wurtzite BN | MS2 | calculated direct band gap 9.060 eV; vs observed: BN (hexagonal (h-BN), P63/mmc): smallest direct gap = 6.45 eV (film, doped, 300 K, photocurrent excitation spectroscopy)
HgCdMgSe3 (space group P3m1, No. 156) | DFT (PBEsol) | calculated direct band gap 0.211 eV
2H-WTe2 | hybrid DFT (HSE06) | calculated direct band gap 1.378 eV
NbTaNa2O6 (space group Amm2, No. 38), +0.8% uniaxial strain along [010] | HSE06@PBE | calculated direct band gap 4.422 eV
K3Cu3As2 (space group R-3m), +1.5% biaxial strain in the (0001) plane | GLLB-SC | calculated direct band gap 2.956 eV
ordered Ga0.5Al0.5N (space group P3m1, No. 156) | hybrid DFT (HSE06) | calculated direct band gap 3.720 eV
PbTiSr2O6 (space group P4/mmm, No. 123) | hybrid DFT (HSE06) | calculated direct band gap 2.349 eV
AlN, -4.5% biaxial strain in the (11-20) plane | PBE+D3(BJ) | calculated direct band gap 4.453 eV; vs observed: unstrained AlN (2H, P63mc): band gap = 6.2 eV (300 K)
perovskite-type NbRbO3 (space group Amm2, No. 38) | GW (G0W0 from PBE) | calculated direct band gap 4.350 eV
SnTiSr2O6 (space group I4/m, No. 87), +3% uniaxial strain along [110] | HSE03 | calculated direct band gap 4.022 eV
SrCaTi2O6 (space group I-42m) | PBE0 | calculated direct band gap 4.417 eV
In2GaP3 (space group I-4m2), -3% biaxial strain in the (110) plane, other dimensions held | TASK | calculated direct band gap 2.099 eV
W3MoO12 (space group Cm), -2.4% uniaxial strain along [100] | HSE06@PBE | calculated direct band gap 2.592 eV
ordered SnS0.5Se1.5, two-dimensional (2D) nanosheet | hybrid DFT (HSE06) | calculated direct band gap 1.708 eV
Pb2SO5 (space group C2/m, No. 12), +2% biaxial strain in the (001) plane, other dimensions held | HSE06@PBE | calculated direct band gap 4.485 eV
Al5GaIn2N8 (space group P3m1, No. 156), +1.6% biaxial strain in the (0001) plane | HSE06@PBE | calculated direct band gap 2.069 eV
HfMg2GeO6 (space group R3, No. 146) | TASK | calculated direct band gap 6.114 eV
CuInP2Se6, sheet, +2% uniaxial strain along a shortest lattice vector, other dimensions held | DFT (r2SCAN) | calculated direct band gap 0.783 eV
CuScS2 (space group P3m1, No. 156), -2.4% uniaxial strain along [0001], other dimensions held | GW (G0W0 from LDA) | calculated direct band gap 2.619 eV; vs observed: unstrained CuScS2 (P3m1): smallest direct gap = 2.3 eV (optical absorption)
InScY2N4 (space group R3m, No. 160) | HSE03 | calculated direct band gap 2.332 eV
Cs2PbSnBr5Cl (space group Amm2) | PBE+D3 | calculated direct band gap 0.918 eV
BiYBa2O6 (space group P4/mmm, No. 123) | DFT (LDA) | calculated direct band gap 0.466 eV
Sn2PbBaO6 (space group P4/mmm, No. 123) | revPBE | calculated direct band gap 1.518 eV
S (space group P3121, No. 152) | DFT (PBE) | calculated direct band gap 2.143 eV